Relaxed structures from a DFT study of Sn on Mo's site in MoTe2 (P63/mmc)

They can include metastable forms and reference structures, such as a clean host or a free molecule. Learned potentials proposed many of the starting structures, and made any amorphous part.

A periodic cell (Mo17SnTe36, charge -2), relaxed in DD-RSH-CAM with forces of up to 0.13 eV/Å left:
54
Lattice="10.6266 0 0 5.3133 9.2029 0 0 0 14.1809" pbc="T T T"
Te 1.922 0.887 1.722
Te 5.354 0.994 1.658
Te 10.592 4.301 1.723
Te 8.916 7.201 1.671
Te 12.395 7.216 1.661
Te 8.767 0.962 1.764
Te 3.487 4.059 1.84
Te 7.102 4.094 1.807
Te 5.324 7.158 1.803
Mo 3.721 1.91 3.544
Mo 6.944 1.983 3.542
Sn 10.749 2.128 3.545
Mo 5.311 5.109 3.545
Mo 8.842 5.31 3.545
Mo 12.371 5.339 3.546
Mo 7.234 8.067 3.544
Mo 14.058 8.08 3.547
Mo 10.663 8.207 3.545
Te 3.487 4.059 5.249
Te 8.767 0.963 5.325
Te 7.102 4.092 5.279
Te 5.326 7.157 5.29
Te 1.924 0.887 5.365
Te 5.356 0.995 5.43
Te 10.591 4.299 5.368
Te 8.916 7.201 5.419
Te 12.393 7.215 5.429
Te 3.552 2.052 8.854
Te 7.099 2.051 8.854
Te 10.638 2.053 8.86
Te 5.321 5.116 8.853
Te 8.863 5.118 8.856
Te 12.408 5.118 8.854
Te 7.09 8.184 8.856
Te 10.637 8.188 8.866
Te 14.182 8.19 8.852
Mo 1.791 1.028 10.634
Mo 5.329 1.04 10.636
Mo 8.867 1.03 10.635
Mo 3.553 4.097 10.635
Mo 7.097 4.097 10.634
Mo 10.64 4.108 10.636
Mo 5.325 7.166 10.635
Mo 8.863 7.165 10.635
Mo 12.42 7.165 10.634
Te 3.551 2.05 12.417
Te 7.1 2.05 12.418
Te 10.638 2.051 12.41
Te 5.321 5.116 12.417
Te 8.861 5.117 12.414
Te 12.41 5.118 12.415
Te 7.092 8.185 12.414
Te 10.638 8.186 12.405
Te 14.182 8.19 12.416

A periodic cell (Mo17SnTe36), relaxed in DD-RSH-CAM:
54
Lattice="10.6266 0 0 5.3133 9.2029 0 0 0 14.1809" pbc="T T T"
Te 5.366 0.997 1.619
Te 12.4 7.229 1.616
Te 1.952 0.887 1.74
Te 10.61 4.335 1.737
Te 8.921 7.201 1.704
Te 8.731 0.943 1.773
Te 3.433 4.026 1.839
Te 7.07 4.1 1.797
Te 5.311 7.133 1.791
Mo 3.771 1.893 3.543
Mo 6.901 2.006 3.54
Sn 10.674 2.097 3.543
Mo 5.257 5.082 3.542
Mo 8.798 5.255 3.543
Mo 12.39 5.399 3.54
Mo 14.049 8.031 3.544
Mo 7.166 8.055 3.541
Mo 10.707 8.231 3.542
Te 3.432 4.027 5.245
Te 1.953 0.886 5.343
Te 8.731 0.942 5.312
Te 7.069 4.099 5.286
Te 10.61 4.334 5.348
Te 5.311 7.132 5.294
Te 8.921 7.202 5.38
Te 5.369 0.996 5.465
Te 12.398 7.226 5.468
Te 3.541 2.042 8.856
Te 7.087 2.046 8.857
Te 10.627 2.046 8.857
Te 5.306 5.107 8.854
Te 8.849 5.111 8.855
Te 12.395 5.111 8.855
Te 7.079 8.175 8.857
Te 10.625 8.182 8.867
Te 14.174 8.183 8.855
Mo 1.777 1.021 10.631
Mo 5.319 1.034 10.634
Mo 8.861 1.027 10.632
Mo 3.541 4.09 10.632
Mo 7.083 4.094 10.632
Mo 10.627 4.099 10.632
Mo 5.315 7.156 10.632
Mo 8.852 7.157 10.632
Mo 12.409 7.16 10.63
Te 3.539 2.042 12.409
Te 7.09 2.046 12.409
Te 10.627 2.045 12.407
Te 5.306 5.107 12.41
Te 8.848 5.111 12.407
Te 12.396 5.113 12.407
Te 7.08 8.175 12.409
Te 10.626 8.178 12.396
Te 14.172 8.182 12.407

A periodic cell (Mo17SnTe36), relaxed in DD-RSH-CAM with forces of up to 0.12 eV/Å left:
54
Lattice="10.6266 0 0 5.3133 9.2029 0 0 0 14.1809" pbc="T T T"
Te 5.346 0.99 1.645
Te 12.388 7.214 1.647
Te 1.926 0.895 1.734
Te 8.721 0.94 1.749
Te 10.601 4.31 1.735
Te 8.903 7.198 1.67
Te 3.486 4.056 1.833
Te 7.085 4.084 1.781
Te 5.309 7.146 1.776
Mo 3.74 1.906 3.542
Mo 6.925 1.997 3.541
Sn 10.677 2.096 3.542
Mo 5.313 5.108 3.542
Mo 8.801 5.294 3.543
Mo 12.388 5.356 3.542
Mo 7.191 8.046 3.541
Mo 14.061 8.062 3.542
Mo 10.672 8.213 3.542
Te 1.926 0.894 5.348
Te 8.72 0.942 5.335
Te 3.486 4.056 5.251
Te 7.085 4.084 5.302
Te 5.31 7.146 5.309
Te 5.348 0.989 5.439
Te 10.602 4.309 5.35
Te 8.903 7.198 5.414
Te 12.388 7.212 5.436
Te 3.54 2.044 8.857
Te 7.086 2.045 8.858
Te 10.627 2.046 8.857
Te 5.308 5.109 8.853
Te 8.851 5.111 8.856
Te 12.397 5.111 8.855
Te 7.079 8.177 8.857
Te 10.624 8.181 8.867
Te 14.172 8.182 8.857
Mo 1.776 1.023 10.632
Mo 5.316 1.032 10.633
Mo 8.86 1.026 10.632
Mo 3.543 4.091 10.632
Mo 7.084 4.094 10.632
Mo 10.628 4.098 10.632
Mo 5.315 7.156 10.633
Mo 8.852 7.157 10.632
Mo 12.407 7.158 10.631
Te 3.539 2.044 12.41
Te 7.087 2.045 12.408
Te 10.627 2.045 12.407
Te 5.309 5.108 12.411
Te 8.85 5.11 12.407
Te 12.397 5.112 12.407
Te 7.08 8.177 12.408
Te 10.626 8.178 12.397
Te 14.171 8.181 12.406

A periodic cell (Mo17SnTe36, charge -1, net moment 3 μB), relaxed in DD-RSH-CAM:
54
Lattice="10.6266 0 0 5.3133 9.2029 0 0 0 14.1809" pbc="T T T"
Te 5.313 0.985 1.645
Te 8.915 7.196 1.615
Te 12.364 7.179 1.644
Te 1.931 0.901 1.74
Te 10.598 4.302 1.739
Te 8.71 0.939 1.756
Te 3.509 4.07 1.82
Te 7.122 4.078 1.826
Te 5.319 7.194 1.832
Mo 6.89 1.937 3.541
Mo 3.71 1.951 3.543
Sn 10.687 2.096 3.542
Mo 5.308 5.102 3.542
Mo 12.401 5.306 3.542
Mo 8.842 5.363 3.543
Mo 7.297 8.049 3.542
Mo 13.974 8.067 3.544
Mo 10.633 8.188 3.542
Te 1.932 0.9 5.345
Te 8.71 0.94 5.329
Te 3.508 4.071 5.265
Te 7.122 4.077 5.258
Te 10.598 4.301 5.347
Te 5.32 7.193 5.254
Te 5.314 0.984 5.439
Te 12.364 7.177 5.442
Te 8.915 7.195 5.47
Te 3.54 2.045 8.854
Te 7.085 2.045 8.854
Te 10.626 2.045 8.856
Te 5.309 5.11 8.85
Te 8.851 5.11 8.855
Te 12.397 5.11 8.853
Te 7.078 8.178 8.855
Te 10.626 8.182 8.865
Te 14.17 8.181 8.853
Mo 1.777 1.024 10.631
Mo 5.317 1.034 10.633
Mo 8.857 1.025 10.631
Mo 3.544 4.092 10.631
Mo 7.083 4.093 10.631
Mo 10.629 4.097 10.632
Mo 5.315 7.157 10.632
Mo 8.852 7.158 10.631
Mo 12.408 7.157 10.631
Te 3.539 2.045 12.411
Te 7.086 2.045 12.411
Te 10.626 2.044 12.407
Te 5.309 5.11 12.413
Te 8.85 5.109 12.408
Te 12.398 5.11 12.409
Te 7.079 8.178 12.408
Te 10.627 8.178 12.398
Te 14.17 8.18 12.409

A periodic cell (Mo17SnTe36, charge +1, net moment 3 μB), relaxed in DD-RSH-CAM:
54
Lattice="10.6266 0 0 5.3133 9.2029 0 0 0 14.1809" pbc="T T T"
Te 5.326 0.984 1.635
Te 12.371 7.199 1.648
Te 1.946 0.849 1.711
Te 10.563 4.346 1.698
Te 8.902 7.196 1.667
Te 3.5 4.065 1.829
Te 7.086 4.084 1.78
Te 5.309 7.143 1.768
Te 8.739 0.951 1.854
Mo 3.708 1.934 3.542
Mo 6.897 2.015 3.542
Sn 10.9 2.231 3.543
Mo 5.324 5.116 3.542
Mo 8.792 5.297 3.543
Mo 12.384 5.314 3.542
Mo 7.185 8.035 3.541
Mo 14.079 8.027 3.543
Mo 10.658 8.214 3.542
Te 8.739 0.951 5.231
Te 3.5 4.064 5.256
Te 7.086 4.084 5.304
Te 5.31 7.143 5.317
Te 1.947 0.846 5.374
Te 5.325 0.982 5.45
Te 10.564 4.345 5.387
Te 8.902 7.196 5.418
Te 12.372 7.198 5.436
Te 3.536 2.043 8.859
Te 7.083 2.041 8.857
Te 10.62 2.042 8.855
Te 5.304 5.106 8.853
Te 8.845 5.108 8.86
Te 12.393 5.109 8.858
Te 7.074 8.173 8.861
Te 10.622 8.179 8.865
Te 14.166 8.181 8.856
Mo 1.768 1.024 10.631
Mo 5.315 1.028 10.632
Mo 8.858 1.025 10.632
Mo 3.541 4.091 10.632
Mo 7.078 4.09 10.632
Mo 10.625 4.09 10.632
Mo 5.309 7.153 10.632
Mo 8.852 7.157 10.631
Mo 12.402 7.159 10.632
Te 3.536 2.042 12.406
Te 7.084 2.04 12.408
Te 10.62 2.041 12.408
Te 5.304 5.106 12.41
Te 8.844 5.107 12.402
Te 12.393 5.108 12.404
Te 7.075 8.173 12.403
Te 10.623 8.176 12.399
Te 14.165 8.18 12.407
